Calculated properties

AlB5N6 (P-6m2) | PET-OMAD-S (machine-learned potential) (remark: doubtful: it includes the strain energy of another functional's geometry) | formation energy: -0.8 eV/atom
hexagonal gallium phosphide, (10$\bar{1}$0) plane strained biaxially by -0.8% | LDA | hole mass (harmonic mean over directions): 0.230 m_e [measured: unstrained GaP (F-43m): hole mass = 0.5 m_e (298 K)]
hexagonal perovskite rubidium nickel chloride | HSE06 | calculated band gap: 4.0 eV
BiHf$_{2}$NaO$_{6}$ (I$\bar{4}$2m) | PBEsol | formation energy: -2.7 eV/atom
CNNbTi (P3m1) | PET-OMat-S (machine-learned potential) | formation energy: -0.8 eV/atom
KYPt2Sb2 (Pmm2) | PBE | density of states within about 0.2 eV of the Fermi level: 0.335 states/eV per atom
LaYB6C6 (R3m), +2% biaxial strain in the (0001) plane | PBEsol | density of states within about 0.4 eV of the Fermi level: 0.202 states/eV per atom | energy relative to the unstrained cell: 2.659 meV/atom | mean in-plane stress, positive in tension: 2.084 GPa
ordered Ga$_{0.5}$Al$_{0.5}$Sb$_{0.25}$P$_{0.25}$As$_{0.5}$ (Fmm2) | PET-OMat-S (machine-learned potential) | volume: 24 Å³/atom
Sn5C7Si4 (P3m1) | PBEsol | volume: 15 Å³/atom
macedonite (lead titanate) | PET-OMat-S+D3(BJ) (machine-learned potential) | lowest optical phonon at the zone centre (negative if imaginary): 94.53 cm⁻¹
CuPTe2 (R3m), at 4 GPa | PBEsol | calculated band gap: 0.0 eV
cubic strontium stannate | HSEsol | calculated band gap: 3.1 eV [measured: SrSnO3 (orthorhombic perovskite, Pnma): band gap = 4.27 eV (indirect)]
NaCl-type zirconium monoarsenide | PBEsol | bulk modulus: 130 GPa
molybdenum diselenide (MoSe$_{2}$), isolated sheet | HSE06@PBE | calculated smallest direct gap: 1.922 eV
Cd4SSe2Te (Pm) | PBE | calculated band gap: 0.2 eV
Al$_{2}$Na$_{2}$SbSi (P4mm), fixed Na$_{2}$Al$_{2}$SiGe cell | PBE (remark: doubtful) | density of states within about 0.2 eV of the Fermi level: 0.310 states/eV per atom
Ag$_{2}$AuCu$_{2}$In$_{7}$ (P2) | LDA | density of states within about 0.4 eV of the Fermi level: 0.363 states/eV per atom
gold monosulfide (AuS) (P6$_{3}$mc) | PBE | density of states within about 0.2 eV of the Fermi level: 0.676 states/eV per atom | mean Fermi velocity: 4.706 10⁵ m/s
IMnSbSe$_{2}$ (C2/m), non-spin-polarized | r²SCAN | lattice constant a: 13.34 Å | lattice constant b: 3.843 Å | lattice constant c: 9.380 Å | density: 6.387 g/cm³ | mean distance to the nearest neighbour: 2.547 Å [measured: IMnSbSe2 (C2/m): a = 13.319, b = 4.036, c = 10.105 Å (153 K, X-ray diffraction, on the paper's own axes)]
LuS$_{4}$V (I4$_{1}$/amd), [110] axis strained uniaxially by -2% | r²SCAN | hole mass (harmonic mean over directions): 1.170 m_e | energy relative to the unstrained cell: 0.943 meV/atom | uniaxial stress, positive in tension: -0.569 GPa
HfN$_{6}$Zr$_{5}$ (C2/m), [001] axis strained uniaxially by +1.5% | PBE | density of states within about 0.4 eV of the Fermi level: 0.325 states/eV per atom | energy relative to the unstrained cell: 3.020 meV/atom | uniaxial stress, positive in tension: 5.554 GPa
Co$_{3}$Ir (P$\bar{6}$m2) | LDA | density of states within about 0.4 eV of the Fermi level: 1.140 states/eV per atom | largest spin moment on one atom: 1.561 μB
HfPtTe4 (P2/m) | LDA | density of states within about 0.2 eV of the Fermi level: 0.409 states/eV per atom
CoIn$_{3}$Lu$_{2}$ (P6$_{3}$/mmc), [0001] axis strained uniaxially by +2.4% | MACE-MPA-0 (machine-learned potential) | volume: 22 Å³/atom